BEEF-vdW run on LaAuSb in P3m1 finished: near-Fermi-level density of states (DOS, window half-width ≈ 0.2 eV) = 0.670 states/eV per atom, Fermi-surface average of vF = 3.518 10⁵ m/s, Drude plasma energy ħω_p averaged over directions = 3.077 eV, ħω_p,ab = 2.928 eV, c-axis unscreened plasma energy = 3.355 eV, bulk resistivity × MFP, directional mean = 20.82 10⁻¹⁶ Ω m²
PBEsol run on Y2PtAg in Fm-3m finished: elastic modulus C44 = 36.24 GPa, Drude plasma energy ħω_p averaged over directions = 5.158 eV, bulk resistivity × MFP, directional mean = 11.10 10⁻¹⁶ Ω m², ν (Hill average) = 0.349, longitudinal sound velocity vl (polycrystalline) = 3.940 km s⁻¹, vt (polycrystal) = 1.899 km s⁻¹
WC run on TaW4Mo in P-3m1 finished: calculated bandgap energy = 0.00 eV
HSE06 run on HfTaAl2 in Cmmm finished: calculated bandgap energy = 0.00 eV
PET-OMat-S (machine-learned potential) run on Au3InAl2 in P4/mmm (remark: doubtful: it relaxed to a cell whose proportions differ from the given one's by over 8%) finished: heat of formation = -0.24 eV per atom
PET-OMat-S+D3(BJ) (machine-learned potential) run on In3AlP3Sb in Pmm2, +1% biaxial strain in the (100) plane finished: lowest q = 0 optical phonon frequency ν_opt (minus sign if imaginary) = 58.33 cm⁻¹
r2SCAN run on CaAu2Si2 in I4/mmm, in the unit cell of CaAu2Ge2 (remark: doubtful) finished: lowest q = 0 optical phonon frequency ν_opt (minus sign if imaginary) = 20.67 cm⁻¹
HSE06 run on NaSrAlH6 in F-43m finished: heat of formation = -0.34 eV per atom
TPSS run on MgRbCl3 in Pm-3m finished: V/N = 25.7 Å3/atom; vs measured: MgRbCl3 (P63/mmc): volume = 25.54 Å³/atom (diffraction)
PBEsol run on Ta4Zr2C3 in P31m finished: near-Fermi-level density of states (DOS, window half-width ≈ 0.2 eV) = 0.761 states/eV per atom
r2SCAN+D3(BJ) run on KInSe2 in P-3m1 finished: heat of formation = -1.08 eV per atom
GFN1-xTB (tight binding) run on PbGeSi6 in Amm2 finished: B0 = 62 GPa